Simulation summary

When zinc-blende SnGe (at 4 GPa) is calculated with GFN1-xTB (tight binding), the ΔH relative to I-4m2 is 331.8 meV per atom.

When Au (Fm-3m, No. 225) is calculated with GGA-PBEsol, the atomic volume is 17 Å³/atom. In the lab, Au (Fm-3m) shows a volume of 16.88 Å³/atom (293 K, diffraction).

We ran GGA-PBE on MgZrO₃ (Cm, No. 8) (-2.4% biaxial strain in the (001) plane) and found that its atomic volume is 12 Å³/atom.

We ran r2SCAN meta-GGA on Sn₃SiC₄ (P-43m, No. 215) and found that its lattice parameter a is 4.870 Å, its density is 6.214 g/cm^3 and its mean nearest-neighbor separation is 2.022 Å.

We ran GGA-PBE on α-SnSe (Pnma, No. 62) and found that its calculated lowest direct bandgap is 0.691 eV. Measurements on it find a smallest direct gap of 1.07 eV (orthorhombic (GeS-type, Pnma), single crystal, 20 K, photoreflectance).

We ran PBE+rVV10L on cubic perovskite PbHfO₃ (started as Pm-3m) and found that its formation energy is -2.6 eV/atom.

When CdTe (P63/mmc) is calculated with DFT-LDA, the atomic volume is 32 Å³/atom. As measured, CdTe (F-43m) has a volume of 34.01 Å³/atom (diffraction).

We ran GGA-PBE on MgInAlO₄ (R3m, No. 160) (at 4.5 GPa) and found that its frequency of the lowest Γ-point optical mode (negative values denote imaginary frequencies) is 117.7 cm-1, its mean electronic dielectric constant ε_∞ is 3.589, its long-wavelength refractive index n_∞ averaged over polarisation directions is 1.895 and its double refraction (n_e − n_o) is -0.090.

We ran GFN1-xTB (tight binding) on SnSi₁₁ (P3m1, No. 156) (-2.25% biaxial strain in the (0001) plane) and found that its atomic volume is 22 Å³/atom.

We ran GGA-PBE on InAuO (Cmme, No. 67) (-1.5% biaxial strain in the (001) plane) and found that its lattice parameter a is 6.307 Å, its length of lattice vector b is 8.343 Å, its c lattice constant is 4.900 Å, its density is 8.444 g/cm^3, its mean nearest-neighbor separation is 2.152 Å and its minimum distance from In to its nearest neighbors is 2.390 Å.

We ran GGA-PBE on CsPbBr₂I (Amm2, No. 38) (-1.5% uniaxial strain along [100]) and found that its hole conductivity effective mass (directional harmonic mean) is 0.199 mₑ.

When CsInCl₄ (P4₂/nmc, No. 137) is calculated with GGA-PBEsol (remark: doubtful), the hole conductivity effective mass (directional harmonic mean) is 5.491 mₑ.

When CoAg₂Al (P3m1, No. 156) (-0.75% uniaxial strain along [11-20]) is calculated with PET-OMat-S (machine-learned potential), the strain-induced change in total energy is 0.248 meV per atom and the uniaxial stress σ (positive in tension) is -0.745 GPa.

We ran r2SCAN+rVV10 on TaMoPt₂Se₈ (P-6m2, No. 187) (+0.8% uniaxial strain along [1-100]) and found that its atomic volume is 22 Å³/atom.

We ran GFN1-xTB (tight binding) on AlB3As4 (Pmm2) and found that its atomic volume is 18 Å³/atom.

We ran HSE03 on α-cristobalite SiO₂ (P4₁2₁2, No. 92) (+1.5% biaxial strain in the (001) plane, other dimensions held) and found that its calculated band-gap energy is 7.0 eV. In experiments on unstrained SiO2 (phase not stated), the band gap is 9.0 eV (300 K).

When B20 MnSi (P2₁3, No. 198) is calculated with PET-OMat-S (machine-learned potential), the formation energy is -0.5 eV/atom. Measurements on MnSi (P213) find a formation enthalpy of -58.8 kJ/mol, or -0.305 eV/atom (298 K).

We ran GGA-PBEsol on MnCo (Pm-3m, No. 221) (-1.5% biaxial strain in the (111) plane) and found that its lattice parameter a is 2.791 Å, its density is 8.703 g/cm^3, its mean nearest-neighbor separation is 2.403 Å, its minimum distance from Mn to its nearest neighbors is 2.403 Å, its largest Mn–ligand distance in the first coordination shell is 2.458 Å and its (111) out-of-plane strain is 1.035 %.

When ZnRuP₂ (R3m, No. 160) is calculated with GGA-PBE, the density of states within about 0.2 eV of the Fermi energy is 0.702 states/eV per atom and the avg. Fermi velocity v_F is 3.853 10⁵ m/s.

We ran GGA-PBEsol on a 2D sheet of BiSb₃Se₃Te₃ and found that its calculated lowest direct bandgap is 0.895 eV.

When GaAsP₂Se₆ (P2₁, No. 4) (-1% biaxial strain in the (100) plane) is calculated with GGA-PBEsol, the calculated lowest direct bandgap is 0.397 eV.

We ran GGA-PBEsol on InGaAlP₃ (P3m1, No. 156) (+2% biaxial strain in the (0001) plane) and found that its frequency of the lowest Γ-point optical mode (negative values denote imaginary frequencies) is 57.54 cm-1.

When TaAs (P-6m2) is calculated with r2SCAN+rVV10, the density of states within about 0.2 eV of the Fermi energy is 0.139 states/eV per atom.

We ran DFT-LDA on InGa₂AlO₆ (Cm, No. 8) (+2% uniaxial strain along [010]) and found that its electron effective mass is 0.25 mₑ.

We ran GGA-PBE on Fe₂CoPd (P4/mmm, No. 123) (-3.6% biaxial strain in the (001) plane) and found that its density of states within about 0.2 eV of the Fermi energy is 0.936 states/eV per atom, its avg. Fermi velocity v_F is 2.959 10⁵ m/s, its electron spin polarization in an energy window around E_F is -64.41 %, its maximum atom-resolved spin moment is 2.785 μB and its average in-plane normal stress (+ tensile, − compressive) is -5.951 GPa.

We ran DFT-LDA on RbLiMgF₄ (P4/mmm, No. 123) (at 2 GPa) and found that its atomic volume is 13 Å³/atom.

We ran GGA-PBEsol on In₂AuGaP₄ (Pmm2, No. 25) (-1.2% biaxial strain in the (100) plane) and found that its lattice parameter a is 4.074 Å, its length of lattice vector b is 8.104 Å, its c lattice constant is 5.445 Å, its density is 5.729 g/cm^3, its mean nearest-neighbor separation is 2.394 Å and its minimum distance from Ga to its nearest neighbors is 2.334 Å.

We ran GGA-PBE on CoAg₂Cu (Pmm2, No. 25) (+3% biaxial strain in the (001) plane) and found that its density of states within about 0.2 eV of the Fermi energy is 0.995 states/eV per atom, its electron spin polarization in an energy window around E_F is -71.15 % and its maximum atom-resolved spin moment is 1.716 μB.

When MnIrNiIn (F-43m, No. 216) is calculated with PET-OMat-S (machine-learned potential), the formation energy is -0.1 eV/atom.

When Si₃C₂Ge (Pmm2, No. 25) (+1.6% biaxial strain in the (010) plane) is calculated with PET-OMat-S (machine-learned potential), the strain-induced change in total energy is 4.618 meV per atom and the average in-plane normal stress (+ tensile, − compressive) is 3.758 GPa.

We ran GGA-PBEsol on rock-salt CsI and found that its hole conductivity effective mass (directional harmonic mean) is 1.129 mₑ.

When 3R-AgCrO₂ is calculated with GGA-PBEsol, the atomic volume is 12 Å³/atom. When it is measured, the volume is 11.90 Å³/atom (diffraction).